Computed values

With r2SCAN meta-GGA, we obtain for Sc2RhGe2 (P4/mbm) an ε<sub>2</sub> at 3 eV excluding the intraband (Drude) term of 12 and an ε<sub>2</sub> at 5 eV excluding the intraband (Drude) term of 9.8. Calculations on Cu2FeGeS4 (I-4) with r2SCAN meta-GGA yield a volume per atom of 18.4 Å³ per atom. In experiments on Cu2FeGeS4 (I-42m), the volume is 18.63 Å³/atom (diffraction). With r2SCAN meta-GGA, we obtain for Ag<sub>6</sub>Ga<sub>8</sub>Zn (R-3, #148) a Ga 4p orbital occupancy per atom of 2.2 and an E<sub>F</sub>-referenced center of mass of the occupied Ga 4p partial DOS of -3.85 eV. With HSE06 hybrid DFT, we obtain for BrCu<sub>3</sub>F<sub>4</sub> (C2/c, #15) a max. abs. magnetic moment per Cu atom (within atomic spheres) of 0.71 μB. Calculations on Be<sub>13</sub>Zr (Fm-3c, #226) with r2SCAN meta-GGA yield an average QTAIM atomic volume of Zr of 14.6 Å³ and an average QTAIM atomic volume of Be of 8.5 Å³. With HSE06 hybrid DFT, we obtain for Cl<sub>6</sub>PuRbY (P-31c, #163) a calculated energy band gap of 1.78 eV. Calculations on CCrInV (P-3m1, #164) with r2SCAN meta-GGA yield a V-site V<sub>zz</sub> of 0.12 ×10²¹ V/m², an EFG asymmetry parameter η at the V site of 0.00, a V quadrupolar coupling constant C<sub>Q</sub> (absolute value) of 0.148 MHz, a highest zero-field quadrupole resonance frequency of the V nuclei of 0.032 MHz, a Cr-site V<sub>zz</sub> of 1.64 ×10²¹ V/m² and an EFG asymmetry parameter η at the Cr site of 0.00. With r2SCAN+rVV10, we obtain for BiCuPdTe<sub>3</sub> (P2<sub>1</sub>2<sub>1</sub>2<sub>1</sub>, #19) a ⟨q<sub>Bader</sub>⟩(Bi) of 0.69 e, a ⟨q<sub>Bader</sub>⟩(Cu) of 0.18 e, a ⟨q<sub>Bader</sub>⟩(Pd) of -0.22 e and a ⟨q<sub>Bader</sub>⟩(Te) of -0.21 e. Calculations on MnRh<sub>2</sub>Ta (I4/mmm, #139) with r2SCAN meta-GGA yield a Mn quadrupolar coupling constant C<sub>Q</sub> (absolute value) of 4.47 MHz, a highest zero-field quadrupole resonance frequency of the Mn nuclei of 1.34 MHz, a Rh-site V<sub>zz</sub> of 2.18 ×10²¹ V/m² and an EFG asymmetry parameter η at the Rh site of 0.26. Calculations on Ca<sub>2</sub>Cu<sub>2</sub>GePd<sub>5</sub> (P4/mbm, #127) with r2SCAN meta-GGA yield a reflectance (λ = 450 nm) of 53 %, a reflectance (λ = 550 nm) of 54 %, a reflectance (λ = 633 nm) of 57 % and a reflectance (λ = 650 nm) of 57 %. With r2SCAN meta-GGA, we obtain for Ru<sub>3</sub>Sc<sub>7</sub> (C2/m, #12) a CIELAB lightness of 80, a redness (a*) of 0.00, a CIELAB b* of 2 and a chroma C* of 2. Calculations on Br<sub>2</sub>Cu<sub>2</sub>O<sub>6</sub>PbSe<sub>2</sub> (Cmcm, #63) with r2SCAN+U yield a Pb-site V<sub>zz</sub> of 8.05 ×10²¹ V/m², an EFG asymmetry parameter η at the Pb site of 0.80, a Cu-site V<sub>zz</sub> of -15.0 ×10²¹ V/m², an EFG asymmetry parameter η at the Cu site of 0.08, a Cu quadrupolar coupling constant C<sub>Q</sub> (absolute value) of 80.0 MHz and a highest zero-field quadrupole resonance frequency of the Cu nuclei of 40.0 MHz. Calculations on RuIr5 (Cmmm) with r2SCAN meta-GGA yield an ε<sub>2</sub> at 0.5 eV excluding the intraband (Drude) term of 83, an ε<sub>2</sub> at 0.75 eV excluding the intraband (Drude) term of 58, an ε<sub>2</sub> at 1 eV excluding the intraband (Drude) term of 49, an ε<sub>2</sub> at 1.25 eV excluding the intraband (Drude) term of 41, an ε<sub>2</sub> at 1.5 eV excluding the intraband (Drude) term of 38 and an ε<sub>2</sub> at 2 eV excluding the intraband (Drude) term of 37. With r2SCAN meta-GGA, we obtain for Ac<sub>2</sub>MgO<sub>6</sub>Rh (P2<sub>1</sub>/c, #14) a μ_0M_s of 0.091 T and a spin polarization P at the Fermi energy of -100 %. With r2SCAN+rVV10, we obtain for RuS (P4/nmm, #129) an average QTAIM atomic volume of Ru of 16.1 Å³ and an average QTAIM atomic volume of S of 19.7 Å³. Calculations on Mg<sub>8</sub>Pd<sub>4</sub>Sr (I4/mmm, #139) with r2SCAN meta-GGA yield a bulk modulus of 66 GPa.